{"compound": "tetragonal germanium ditelluride", "space_group": "P41212, no. 92", "method": "PBEsol0", "calculated E_g^dir [eV]": 2.268}
{"compound": "tetragonal RbCl2F", "space_group": "P4/mmm, no. 123", "system": "+1% [100] uniaxial strain, lateral dimensions fixed", "method": "BEEF-vdW", "calculated E_g^dir [eV]": 2.479}
{"compound": "hexagonal LiSrSb", "space_group": "P63/mmc, no. 194", "method": "DD-RSH-CAM", "calculated E_g^dir [eV]": 1.770, "median optical transition energy E_med [eV]": 3.640}
{"compound": "Be2HgZnTe4", "space_group": "Pmm2", "method": "r²SCAN", "calculated E_g^dir [eV]": 1.698}
{"compound": "tetragonal Mg3Zn2Te5", "space_group": "I-4m2, no. 119", "system": "+0.75% axial strain in the [001] direction", "method": "r2SCAN+D3(BJ)", "calculated E_g^dir [eV]": 2.231}
{"compound": "trigonal Sr2CaO3", "space_group": "P-3m1, no. 164", "system": "(0001) in-plane biaxial strain of +0.5%", "method": "HSE06", "calculated E_g^dir [eV]": 5.041}
{"compound": "scheelite-type barium molybdate", "space_group": "I41/a, no. 88", "method": "HSE06", "calculated E_g^dir [eV]": 5.518, "measured": "optical gap 4.43 eV (at an unstated temperature, by optical absorption, on a single crystal)"}
{"compound": "Ga2BP3", "space_group": "Cmc21", "system": "+1.5% uniaxial strain along [010]", "method": "LDA", "calculated E_g^dir [eV]": 1.199}
{"compound": "hexagonal CsYTe2", "space_group": "P63/mmc, no. 194", "method": "LDA", "calculated E_g^dir [eV]": 1.786}
{"compound": "triclinic AlSeCl7", "space_group": "P1, no. 1", "method": "rVV10", "calculated E_g^dir [eV]": 2.582}
{"compound": "CaTa2O6", "space_group": "C2/m", "method": "DD-r2SCANH", "calculated E_g^dir [eV]": 7.100}
{"compound": "MgZrIrIn", "space_group": "F-43m", "system": "+1.5% biaxial strain in the (001) plane", "method": "LDA", "calculated E_g^dir [eV]": 1.296}
{"compound": "HgHBr", "space_group": "P1", "method": "optB88-vdW", "calculated E_g^dir [eV]": 2.303}
{"compound": "w-boron arsenide", "system": "(10-10) in-plane biaxial strain of +1%", "method": "HSE06", "calculated E_g^dir [eV]": 2.925, "measured": "unstrained BAs (zinc blende, F-43m): smallest direct gap 4.12 eV (300 K, spectroscopic ellipsometry)"}
{"compound": "tetragonal TaNO", "space_group": "I41md, no. 109", "method": "TASK", "calculated E_g^dir [eV]": 2.818, "measured": "TaNO (C2/m): smallest direct gap 2.59 eV (powder, optical)"}
{"compound": "monoclinic Na2Ag3Br5", "space_group": "C2/m, no. 12", "method": "HSE06", "calculated E_g^dir [eV]": 2.986}